- trigonal rubidium lutetium magnesium selenide (RbLuMg3Se5) (P3m1, trigonal): r²SCAN+rVV10 theoretical band gap 2.70 eV
- Na7Ge2SbO10 (C2/m): DFT (r2SCAN) theoretical band gap 2.87 eV
- Ho2HfO4Br2 (Ccce): DFT (PBE) (remark: 4f levels left out) theoretical band gap 4.51 eV
- monoclinic manganese platinum gallium oxide (Mn5PtGa2O12) (C2/m, monoclinic): DFT (PBEsol) theoretical band gap 0.00 eV
- tetragonal LiBF4 (I4_1/a, tetragonal): DD-r²SCANH theoretical band gap 15.86 eV
- Pb2CrO5 (C2/m): hybrid DFT (HSE06) theoretical band gap 2.65 eV [lab value: Pb2CrO5 (C2/m): band gap 2.2 eV (film, spectral photoconductivity)]
- hexagonal tungsten molybdenum carbide (W3Mo3C4) (P-6m2, hexagonal): DFT (r2SCAN) theoretical band gap 0.00 eV
- cubic scandium copper antimonide (Sc3Cu3Sb4) (I-43d, cubic): hybrid DFT (HSE06) theoretical band gap 0.56 eV